Computed values

Calculations on Li3DySe3 (space group R-3) with hybrid DFT (HSE06) (remark: 4f levels left out) yield a calculated smallest direct band-gap energy Eg,dir of 3.81 eV.

With DFT (r2SCAN), we obtain for YHf2F11 (space group Ibam) a calculated smallest direct band-gap energy Eg,dir of 7.41 eV and a calculated fundamental gap including spin–orbit effects of 7.28 eV.

Calculations on In4Te3 (space group Pnnm) with hybrid DFT (HSE06) yield a calculated smallest direct band-gap energy Eg,dir of 0.48 eV, a calculated fundamental gap including spin–orbit effects of 0.44 eV and a calculated spin-orbit-corrected direct band-gap energy of 0.44 eV. Measurements on it find a band gap of 0.46 eV and a band gap of 0.48 eV (In4Se3 type, orthorhombic, direct).

Calculations on CuTiPS5 (space group P-1) with hybrid DFT (HSE06) yield a calculated smallest direct band-gap energy Eg,dir of 1.43 eV and a calculated fundamental gap including spin–orbit effects of 1.40 eV.

With hybrid DFT (HSE06), we obtain for C10H22N4O8 (space group P1) a calculated smallest direct band-gap energy Eg,dir of 4.19 eV and a calculated fundamental gap including spin–orbit effects of 4.14 eV.

Calculations on C10H10AuN2S8 (space group P-1) with r2SCAN+rVV10 yield a calculated smallest direct band-gap energy Eg,dir of 0.32 eV and a calculated fundamental gap including spin–orbit effects of 0.28 eV.

With hybrid DFT (HSE06), we obtain for Ba2LuNpO6 (space group Fm-3m) a calculated smallest direct band-gap energy Eg,dir of 3.04 eV.

With hybrid DFT (HSE06), we obtain for Ac2CuCoO6 (space group C2/m) a calculated smallest direct band-gap energy Eg,dir of 2.06 eV and a calculated fundamental gap including spin–orbit effects of 1.22 eV.